At the SCAN level, uranium monoxide in Fm-3m shows a heat of formation of -2.22 eV per atom.
In experiments on HgF2 (Fm-3m), the formation enthalpy is -405 kJ/mol, or -1.4 eV/atom (298 K). At the BEEF-vdW level, cubic mercuric fluoride shows a heat of formation of -1.44 eV per atom.
Measurements on NiWO4 (P2/c) find a formation enthalpy of -1128.4 kJ/mol (298 K). At the BLYP level, nickel tungstate in P2/c shows a heat of formation of -1.82 eV per atom.
According to r2SCAN+D4, zircon-type yttrium arsenate has a heat of formation of -2.67 eV per atom.
Experimentally, MgS (Fm-3m) has a formation enthalpy of -347.2 kJ/mol (rocksalt, 298 K). According to r2SCAN+D3, niningerite (magnesium sulfide) has a heat of formation of -1.72 eV per atom.
Measurements on Li2SO4·H2O (P21) find a formation enthalpy of -414.2 kcal/mol for Li2SO4(H2O) (298 K). At the HSE06+D3 level, Li2SO4·H2O in P21 shows a heat of formation of -1.76 eV per atom.
According to MS2, niobium triselenide in P21/m has a heat of formation of -0.73 eV per atom.
Experiment gives FeSO4 (phase not stated) a formation enthalpy of -928.4 kJ/mol (298 K). According to PET-OMATPES (a learned potential that was trained on r2SCAN), at its own relaxed structure and not DFT's, β-iron(II) sulfate has a heat of formation of -1.45 eV per atom.
Measurements on CuCl (F-43m) find a formation enthalpy of -137 kJ/mol, or -0.71 eV/atom (298 K). At the optB86b-vdW level, nantokite (copper(I) chloride) shows a heat of formation of -0.51 eV per atom.
In the lab, ZnO (P63mc) shows a formation enthalpy of -350.5 kJ/mol (wurtzite, 298.15 K). According to HSE06+D3, wurtzite ZnO in P63mc has a heat of formation of -1.54 eV per atom.
At the PBEsol level, delta-erbium(III) sulfide in P21/m shows a heat of formation of -2.13 eV per atom.
Experiment gives MgH2 (P42/mnm) a formation enthalpy of -76.1 kJ/mol, or -0.263 eV/atom (298 K). According to AM05, α-magnesium hydride in P42/mnm has a heat of formation of -0.13 eV per atom.
Experiment gives K2Hg(CN)4 (Fd-3m) a formation enthalpy of -32.2 kJ/mol, or -0.0303 eV/atom. According to vdW-DF2, K2Hg(CN)4 in Fd-3m has a heat of formation of -0.10 eV per atom.
At the HSE06+D3 level, rock salt yttrium monosulfide in Fm-3m shows a heat of formation of -2.37 eV per atom.
In experiments on LuIr (Pm-3m), the formation enthalpy is -171 kJ/mol (298 K, high temperature calorimetry). According to revPBE+D3, B2 LuIr in Pm-3m has a heat of formation of -0.89 eV per atom.
According to revPBE+D3, cadmium thiogallate (CdGa2S4) has a heat of formation of -0.73 eV per atom.
According to HSEsol, chalcopyrite CuAlSe2 in I-42d has a heat of formation of -0.81 eV per atom.
According to PBE, Zn2MoO4(TeO3) in P21 has a heat of formation of -1.55 eV per atom.
According to RPBE, β-pyrochlore CsOs2O6 has a heat of formation of -1.08 eV per atom.
In the lab, MgTi2O5 (Cmcm) shows a formation enthalpy of -2509.3 kJ/mol, or -3.251 eV/atom (298 K, solution calorimetry). According to PET-MAD (a learned potential that was trained on r2SCAN), at its own relaxed structure and not DFT's, pseudobrookite magnesium dititanate has a heat of formation of -3.28 eV per atom.
According to OFR2, 413 MAX phase AlTi4N3 has a heat of formation of -1.64 eV per atom.
At the B3LYP level, Cs2TlAgBr6 in Fm-3m shows a heat of formation of -1.16 eV per atom.
At the r2SCANh level, Ag6Mo10O33 in P-1 shows a heat of formation of -1.71 eV per atom.
According to PBE, Tl2Hg3Te4 in C2/c has a heat of formation of -0.20 eV per atom.
According to r2SCAN+rVV10, NaCeP2Se6 in P21/c has a heat of formation of -0.92 eV per atom.
As measured, K2Zn(CN)4 (Fd-3m) has a formation enthalpy of -100 kJ/mol (298 K). At the optB86b-vdW level, cyanospinel potassium zinc cyanide shows a heat of formation of -0.17 eV per atom.
At the r2SCAN-L level, Heusler Ni2NbGa in Fm-3m shows a heat of formation of -0.32 eV per atom.
Experiment gives KIO4 (I41/a) a formation enthalpy of -467.2 kJ/mol (298 K). According to r2SCAN+D3, potassium periodate in I41/a has a heat of formation of -0.79 eV per atom.
At the HSE06+D3 level, Ba2SmInSe5 in Cmc21 shows a heat of formation of -1.93 eV per atom.
Experimentally, SnCl2 (Pnma) has a formation enthalpy of -325.1 kJ/mol (298 K, tabulated standard enthalpy of formation). At the optB88-vdW level, PbCl2-type stannous chloride shows a heat of formation of -1.26 eV per atom.
In the lab, Co2MnSn (Fm-3m) shows a formation enthalpy of -62.41 kJ/mol, or -0.1617 eV/atom (powder, 298 K, high-temperature direct synthesis calorimetry). According to HSE06, corrected for spin-orbit coupling, Heusler Co2MnSn has a heat of formation of -0.15 eV per atom.
According to OFR2, Cd4As2I3 in Pa-3 has a heat of formation of -0.40 eV per atom.